Simulation summary

| Crystal | Symmetry | Case | Theory | Remark | Result | experiment |
|---|---|---|---|---|---|---|
| InGa2N2As | P3m1 | biaxially strained by +3.6% in the (10-10) plane | r2SCAN meta-GGA | - | cell volume per atom 17 Å^3/atom | - |
| CdGaAsS | R3m | biaxially strained by -2% in the (0001) plane | DFT-LDA | - | cell volume per atom 22 Å^3/atom | - |
| ordered AgIn0.5Al0.5SSe | P1 | - | evGW0@PBEsol | - | calculated bandgap 1.8 eV | - |
| MgCd2Hg3Te6 | P3m1 | - | DFT (PBEsol) | without LO-TO splitting | ω_max(Γ) 252 cm⁻¹ | - |
| Sb2Ti4O11 | C2/m | - | DFT (PBEsol) | - | conduction-band effective mass 1.35 m_e | - |
| Ta2Cr | P4/nmm | - | PET-OMat-S (machine-learned potential) | - | E_form 0.1 eV per atom | - |
| MgGa2 | R32 | - | DFT (PBEsol) | - | cell volume per atom 18 Å^3/atom | MgGa2 (P63/mmc): volume 19.01 Å³/atom (diffraction) |
| In2Al4N3As3 | P3m1 | on the lattice of Ga2Al4N3As3 | r2SCAN meta-GGA | without LO-TO splitting | ω_max(Γ) 796 cm⁻¹ | - |